Computed values

When TaCs4P3 in #71 is calculated with r²SCAN+rVV10, the density ρ is 4.02 g/cm3, the decomposition energy (negative if stable) is 160 meV/atom and the cohesive energy (E_coh) is 3.25 eV per atom.
We ran r2SCAN on Fe3GaN in R-3m and found that its site magnetic moment (max.) is 2.22 μ_B, its saturation magnetization is 0.00 T, its magnitude of the spin polarisation P at the Fermi energy is 0.0 % and its ferromagnetic stabilization energy relative to the lowest competing magnetic order is -14 meV per magnetic atom.
We ran Boltzmann equation in PET-MAD, on a structure that the potential relaxed and DFT didn't on rutile SnO2 in #136 (temperature: 300) and found that its average lattice thermal conductivity at 300 K from the Boltzmann transport equation with a machine-learned potential is 44.91 W/m·K, its phonon thermal conductivity in the direction of highest conductivity at 300 K from Boltzmann transport calculations with an ML potential is 59.82 W/m·K, its lattice contribution to the thermal conductivity at 300 K, minimized over direction (Boltzmann equation, ML interatomic potential) is 37.46 W/m·K, its ratio of maximum to minimum directional lattice thermal conductivity at 300 K from the Boltzmann transport equation with a machine learning interatomic potential is 1.60, its average isotopically pure lattice thermal conductivity at 300 K (BTE, machine-learning potential) is 47.64 W/m·K and its average phonon linewidth-to-frequency ratio at 300 K from the Boltzmann transport equation with a machine-learned interatomic potential is 0.7 %. When SnO2 (P42/mnm) is measured, the thermal conductivity is 30.3 W/(m K) (ceramic, 311 K, 98% SnO2, bulk density 6.62 g/cm3).
We ran r²SCAN+rVV10 on Li3InTe2I2 in R-3m and found that its static dielectric constant is 23.3.
When BaSnS2 in P21/c is calculated with r²SCAN+rVV10, the effective hole mass mh* along the direction of largest mass is 3.37 m₀, the splitting between the top two valence bands at the VBM is 0.17 eV, the minimum energy separation to the next conduction band for states near the CBM is 0.00 eV, the smallest separation ΔE_min to the next band for near-edge hole states is 0.00 eV, the absolute CBM offset between spin channels is 0.00 eV and the depth of the highest opposite-spin valence state below the valence band maximum is 0.00 eV.
When K6PdTe2 in P-62m is calculated with r2SCAN, the density ρ is 2.84 g/cm3, the decomposition energy (negative if stable) is 55 meV/atom and the cohesive energy (E_coh) is 2.30 eV per atom.
We ran r2SCAN on Al2Fe2Ca in #139 and found that its volume per atom is 18.3 Å³ per atom.
When ReO3-type ZrCaF6 is calculated with r²SCAN, harmonic, the minimum optical phonon frequency at q = 0 (r2SCAN, imaginary given as negative) is 18 cm⁻¹, the max. phonon frequency at q = 0 (r2SCAN, without NAC) is 629 cm⁻¹, the minimum r2SCAN phonon frequency at cell-doubling zone-boundary points (negative if imaginary) is 19 cm⁻¹, the most negative vibrational frequency with the r2SCAN meta-GGA (0 if all frequencies are real) is 0 cm⁻¹, the highest lattice vibrational frequency from the r2SCAN meta-GGA is 629 cm⁻¹ and the phonon DOS centroid (r2SCAN) is 251 cm⁻¹. In the lab, it shows a highest zone-centre phonon of 637 cm⁻¹ (powder, 295 K, micro-Raman).
We ran r2SCAN on Ag3IrC6N6 in #8 and found that its volume per atom is 21.1 Å³ per atom.
When VCs3S4 in #62 is calculated with r²SCAN+rVV10, the volume per atom is 33.5 Å³ per atom. In experiments on it, the volume is 33.38 Å³/atom (153 K, diffraction).
When Rb2TeI2Cl4 in P-1 is calculated with r²SCAN+rVV10 (remark: without LO-TO splitting), the ω_max(Γ) is 270 cm⁻¹.
We ran r²SCAN with independent particles and G0W0's gap, at long wavelengths on Ba3(BO3)P in P63/mmc and found that its long-wavelength birefringence in the independent-particle approximation is 0.019 and its independent-particle refractive index in the long-wavelength limit is 2.11.
When PdRb2As2 in #63 (temperature: 300) is calculated with Boltzmann equation in PET-OMAD, on a structure that the potential relaxed and DFT didn't, the average lattice thermal conductivity at 300 K from the Boltzmann transport equation with a machine-learned potential is 0.54 W/m·K, the phonon thermal conductivity in the direction of highest conductivity at 300 K from Boltzmann transport calculations with an ML potential is 0.72 W/m·K, the lattice contribution to the thermal conductivity at 300 K, minimized over direction (Boltzmann equation, ML interatomic potential) is 0.41 W/m·K, the ratio of maximum to minimum directional lattice thermal conductivity at 300 K from the Boltzmann transport equation with a machine learning interatomic potential is 1.73, the average isotopically pure lattice thermal conductivity at 300 K (BTE, machine-learning potential) is 0.54 W/m·K and the average phonon linewidth-to-frequency ratio at 300 K from the Boltzmann transport equation with a machine-learned interatomic potential is 4.8 %.
When LaRbSe2 in #166 is calculated with DD-r²SCANH with spin-orbit coupling, the DD-r²SCANH Eg(min. direct) − Eg(fundamental) is 0.39 eV.
When CaLi2Ge2 in #166 is calculated with PBEsol with the coupling to phonons, the Sommerfeld coefficient is 2.97 mJ/(mol K²).
We ran a calculation of effective masses (r²SCAN on HSE06's structure, without spin-orbit coupling) on Mg3P2 in #164 and found that its effective hole mass mh* along the direction of smallest mass is 0.17 m₀, its effective hole mass mh* along the direction of largest mass is 1.56 m₀, its splitting between the top two valence bands at the VBM is 0.55 eV, its minimum energy separation to the next conduction band for states near the CBM is 3.00 eV and its smallest separation ΔE_min to the next band for near-edge hole states is 0.46 eV.